First-principles data

Calculations on rock-salt RbBr (space group Fm-3m) with optB86b-vdW yield an elastic stiffness c33 of 38.5 GPa, an elastic stiffness c44 of 3.5 GPa and an elastic stiffness c66 of 3.5 GPa. In the lab, it shows a C44 of 4.085 GPa (4.2 K).

Calculations on cubic Al2 Co3 O12 Si3 (space group Ia3̄d, cubic) with revPBE+D3 (remark: D3 may have made this false) yield a formation energy per atom of -2.1 eV atom⁻¹.

With PBE+D3, we obtain for L12 ErPt₃ an average volume per atom of 17 Å^3/atom. Experimentally, it has a volume of 16.63 Å³/atom (diffraction).

With LDA, we obtain for monoclinic tin selenohypodiphosphate (space group P2₁/c, monoclinic) a theoretical Eg^dir of 1.21 eV. In experiments on it, the band gap is 1.73 eV (single crystal).